AgCu2Al4 (space group Cmmm); r²SCAN; atomic volume: 15 Å³ per atom
NbRu4Al3 (space group Cmmm), biaxially strained by +1.6% in the (100) plane; HSE; atomic volume: 14 Å³ per atom
Sr2Ga2Bi (space group Cmmm), biaxially strained by +1% in the (001) plane; MACE-MPA-0 (machine-learned potential); atomic volume: 30 Å³ per atom
ScGa2AlN4 (space group I-4); GGA-PBEsol; atomic volume: 12 Å³ per atom
C20H10N4O2 (space group P-1), pressure: 4 GPa; rVV10; atomic volume: 9 Å³ per atom [experiment: C20H10N4O2 (P-1) at ambient pressure: volume 10.30 Å³/atom (296 K, diffraction)]
Hf3ZrC2S2 (space group P-3m1); r²SCAN; atomic volume: 15 Å³ per atom
Al4P3Bi (space group I-42m); GGA-PBEsol; atomic volume: 23 Å³ per atom
TiMnRuAl (space group F-43m), spins up-up-down-down; GGA-PBEsol; atomic volume: 13 Å³ per atom